First-principles data

Within DFT-r2SCAN, Cu3Ge (copper germanide) in Pm-3m is found to have a ρ(300 K) of 6 μΩ·cm. Within DFT-PBEsol, ordered Ta0.5Nb0.5Ru2Ir in I4/mmm is found to have a volume of 14 A^3/atom. hexagonal diamond tin (biaxially strained by -1% in the (0001) plane) was studied in SCAN, where its density of states N(E) averaged over approximately E_F ± 0.2 eV equals 0.056 states/eV per atom. B2 CoFe was studied in WC, where its net spin moment equals 2.3 μB per atom. When it is measured, the saturation moment per atom is 2.35 μB (CuZn type, 0 K, ordered state). CsAuCdTe2 in Cmme was studied in optB88-vdW (remark: doubtful), where its electron effective mass equals 0.21 m_e. Within DFT-PBEsol, LuScSe2 in R-3m is found to have an orientation-averaged ρλ product of 10.46 10⁻¹⁶ Ω m², a (ρλ)_ab of 10.15 10⁻¹⁶ Ω m², an out-of-plane (c-axis) ρλ product of 11.14 10⁻¹⁶ Ω m², an isotropic Poisson ratio (VRH) of 0.316, a speed of sound (longitudinal, polycrystalline) of 4.321 km/s and an isotropic aggregate V_S of 2.243 km/s. Cs2MgC2O6 in R-3m was studied in MACE-MPA-0 (machine-learned potential), where its single-crystal elastic constant C44 equals 12.87 GPa, its isotropic Poisson ratio (VRH) equals 0.227, its speed of sound (longitudinal, polycrystalline) equals 3.317 km/s, its isotropic aggregate V_S equals 1.972 km/s and its Debye temperature Θ_D from the average sound velocity equals 254.6 K. Within MACE-MPA-0 (machine-learned potential), Mn3Ga in Fm-3m (remark: not the ground state) is found to have a volume of 12 A^3/atom. Ba2LaRuO6 in R-3 (uniaxially strained by +2% along [11-20]) was studied in DFT-HSE06 (remark: not the ground state), where its maximum local spin moment equals 1.886 Bohr magnetons, its E_strain equals 2.122 meV atom⁻¹ and its tension-positive uniaxial stress equals 2.448 GPa. Experiment gives unstrained Ba2LaRuO6 (P-1) an ordered moment of 1.96 μB (powder, for Ru, neutron diffraction). RbTaF6 (rubidium hexafluorotantalate) in Fm-3m (uniaxially strained by +1% along [001]) was studied in SG4, where its lowest optical-branch frequency at the BZ center (negative for an imaginary mode) equals 18.81 cm-1, its mean high-frequency relative permittivity equals 1.681, its zero-frequency electronic refractive index (directional average) equals 1.296 and its optical anisotropy Δn (n_e − n_o) equals -0.002. Within GFN1-xTB (tight binding), SiGe4C in P3m1 (at a pressure of 1.5 GPa) is found to have a calculated band gap of 0.0 eV. LuFClI in R3m (using the LaFClI cell parameters) was studied in rVV10 (remark: without LO-TO splitting), where its maximum zone-center phonon frequency (no LO-TO splitting) equals 248 cm-1. Within DFT-PBEsol, TiAl5 in R-3c is found to have a density of states N(E) averaged over approximately E_F ± 0.4 eV of 0.612 states/eV per atom. Within r2SCAN+D3(BJ), La6MoO12 in R-3 (+1.5% equibiaxial strain in (10-10), other strain components zero) is found to have a mean high-frequency relative permittivity of 4.532 and a zero-frequency electronic refractive index (directional average) of 2.129. TiCoCuSn in F-43m was studied in optB88-vdW, where its ΔH_f equals -0.2 eV atom⁻¹. ordered KCaP0.5As0.5 in P4mm was studied in vdW-DF3-opt1, where its volume equals 31 A^3/atom. Within PET-OMAD-S (machine-learned potential), YInSc2Al2N6 in Cm is found to have a volume of 11 A^3/atom. K3Ta2PO9 in P-3m1 was studied in MACE-MPA-0 (machine-learned potential), where its VRH shear modulus G equals 128.0 GPa, its Hill-averaged Young's modulus equals 312.4 GPa, its single-crystal elastic constant C11 equals 357.6 GPa, its single-crystal elastic constant C12 equals 102.9 GPa, its single-crystal elastic constant C13 equals 101.0 GPa and its single-crystal elastic constant C33 equals 352.9 GPa. ordered Cd0.125Hg0.375Zn0.5Se in P3m1 (using the CdHg3Zn4S8 cell parameters) was studied in GW (G₀W₀@r2SCAN), where its calculated band gap equals 0.8 eV. LaYO2 in R-3m was studied in r2SCANh, where its volume equals 21 A^3/atom. WRh2Cu in I4/mmm was studied in DFT-PBEsol, where its volume equals 13 A^3/atom. Within MS2, LaPdGaAl in R3m is found to have a density of states N(E) averaged over approximately E_F ± 0.2 eV of 0.616 states/eV per atom and a mean magnitude of the group velocity on the Fermi surface of 4.088 10⁵ m/s. Within PET-OMAD-S (machine-learned potential), Ba2SrS3 in Immm is found to have a VRH shear modulus G of 26.10 GPa, a Hill-averaged Young's modulus of 66.14 GPa, an isotropic Poisson ratio (VRH) of 0.267, a speed of sound (longitudinal, polycrystalline) of 4.417 km/s, an isotropic aggregate V_S of 2.490 km/s and a Debye temperature Θ_D from the average sound velocity of 265.0 K. Within DFT-HSE06, FeRhCoSi in F-43m (uniaxially strained by -1% along [001]) is found to have a lowest optical-branch frequency at the BZ center (negative for an imaginary mode) of 220.0 cm-1. CoNiCuSn2 in P3m1 (biaxially strained by -1% in the (11-20) plane) was studied in CHGNet 0.3.0 (machine-learned potential), where its volume equals 16 A^3/atom. Ga5AlP3N3 in P3m1 was studied in DFT-r2SCAN (remark: without LO-TO splitting), where its maximum zone-center phonon frequency (no LO-TO splitting) equals 653 cm-1. Sr2Sb2O5 in C2/m was studied in MACE-MPA-0 (machine-learned potential), where its ΔH_f equals -2.1 eV atom⁻¹. SbInF6 in R-3 was studied in r2SCAN0+SOC, where its calculated band gap equals 5.5 eV. Within DFT-HSE06, MgY2ScC in P4/mmm is found to have a volume of 23 A^3/atom. Within DFT-HSE06, LaTa2Ir2 in I4/mmm is found to have a bulk modulus of 164 GPa. TiTa2 in I4/mmm (using the TiV2 cell parameters) was studied in N12, where its (ρλ)_ab equals 3.357 10⁻¹⁶ Ω m² and its out-of-plane (c-axis) ρλ product equals 4.187 10⁻¹⁶ Ω m². AsS2 in C2/m was studied in rVV10 (remark: without LO-TO splitting), where its maximum zone-center phonon frequency (no LO-TO splitting) equals 440 cm-1.